First-principles data

Crystal	Symmetry	Case	Method	Remark	Result	measured
reidite (ZrSiO4)	I41/a	(001) surface, 13.3 Å film	SevenNet-0 (machine-learned potential)	-	surface energy 0.82 J m-2	-
Mo2VReS8	Pmm2	neutral Mo-on-S antisite (next to 2 Mo and 1 Re), 24-atom cell	rev-vdW-DF2	-	average nearest-neighbor outward relaxation at the defect site -0.134 Å; maximum host-atom displacement Δr_max 0.258 Å	-
tetragonal CoGa3(100)	P42/mnm, No. 136	thickness t = 15.7 Å	LDA	doubtful: it includes the strain energy of another functional's geometry	surface energy 1.84 J m-2	-
trigonal TaSi3C4(11-20)	P3m1, No. 156	thickness t = 6.3 Å	r2SCAN	doubtful: it includes the strain energy of another functional's geometry	surface energy 2.23 J m-2	-
4H-SiC	P63mc, No. 186	neutral C monovacancy (site 1 of 2), calculated in a cell of 32 atoms	PW91	-	computed maximum bandgap in the neighbourhood of the Fermi energy 0.849 eV; computed HOMO-LUMO gap 0.037 eV	undoped SiC (4H, P63mc): band gap = 3.27 eV
orthorhombic TiW3(010)	Cmmm, No. 65	thickness t = 9.0 Å	EAM (force field)	-	surface energy 2.23 J m-2	-
orthorhombic HfW2TiO8(010)	Cmmm, No. 65	thickness t = 3.4 Å	PBEsol	-	N(E) within ~0.2 eV of EF 0.635 states/eV per atom	-
monoclinic Si2GeO6	C2, No. 5	neutral Si-on-Ge antisite defect, 36-atom cell, chemical potentials of the pure elements	LDA	doubtful: it includes the strain energy of another functional's geometry	formation enthalpy -3.88 eV	-
orthorhombic HfZrTi2O8	Imm2, No. 44	-	MACE-MPA-0 (machine-learned potential)	doubtful: the cell and its end members may not have kept one structure	energy relative to the composition-weighted average of ZrTiO4 and HfTiO4 in their I41md forms 0.442 meV/atom	-
NiAl	R-3m	-	PBE	-	mean atomic volume 12.6 Å³/atom	NiAl (Pm-3m): volume = 11.96 Å³/atom (diffraction)
orthorhombic Hf3WO8	Cmmm, No. 65	-	MACE-MPA-0 (machine-learned potential)	-	Voigt–Reuss–Hill shear modulus 73.62 GPa; E_VRH 196.5 GPa; Poisson's ratio (Hill) 0.335; longitudinal sound velocity vl (polycrystalline) 5.669 km/s; speed of sound (shear waves, polycrystal) 2.825 km/s; ΘD (elastic) 404.4 K	-
monoclinic Mo2SSe3	P2/m, No. 10	sheet, 2 monolayers	PBE	-	electron affinity 4.14 eV	-
monoclinic GeSi2N4	Pm, No. 6	-	HSE06@PBE	-	computed maximum bandgap in the neighbourhood of the Fermi energy 4.989 eV; computed HOMO-LUMO gap 4.989 eV	-
trigonal TaWMo2N4	P3m1, No. 156	B on the N site (next to 3 Mo and 3 W), x_B = 25%	PBE	-	N(E) within ~0.4 eV of EF 0.285 states/eV per atom	-
orthorhombic Fe3Co3IrIn	Pmmm, No. 47	-	SevenNet-l3i5 (machine-learned potential)	-	mean atomic volume 13.1 Å³/atom	-
YScAlInN4	Pmm2	-	PET-OMat-S+D3(BJ) (machine-learned potential)	-	E_form -1.14 eV atom⁻¹	-
Al2ZnO4 spinel	Fd-3m, No. 227	-	PBE	-	static relative permittivity 9.3	static permittivity = 8.5 (ceramic, at 12.3 GHz)
Sn3Si5	I-42m	-	rVV10	doubtful: it includes the strain energy of another functional's geometry	E_form 0.47 eV atom⁻¹	-
monoclinic Hf2TaNb2CN4	Cm, No. 8	-	PBE	doubtful: the cell and its end members may not have kept one structure	energy relative to the composition-weighted average of Hf2Nb3CN4 and Hf2Ta3CN4 in their Cm forms -11.13 meV/atom	-
WSSe	-	neutral W monovacancy in a sheet, 36-atom cell, chemical potentials of the pure elements	PBE	doubtful: it includes the strain energy of another functional's geometry	formation enthalpy 5.82 eV	-
B20 MnSi	P213	(001) surface, 8.9 Å film	r2SCAN	-	N(E) within ~0.2 eV of EF 0.561 states/eV per atom; electron spin polarization in an energy window around EF 8.46 %; largest atomic spin magnetic moment 3.210 μB	-
orthorhombic TaWSi4(100)	Cmmm, No. 65	thickness t = 6.9 Å	vdW-DF-C09	doubtful: it includes the strain energy of another functional's geometry	surface energy 2.75 J m-2	-
rock-salt MnO	Fm-3m	-	LDA	not the ground state	net spin moment 2.40 Bohr magnetons per atom	-
rock-salt NbC(001)	-	thickness t = 9.0 Å	PBEsol	-	electron work function 3.54 eV	NbC (Fm-3m): work function = 4.02 eV (298 K)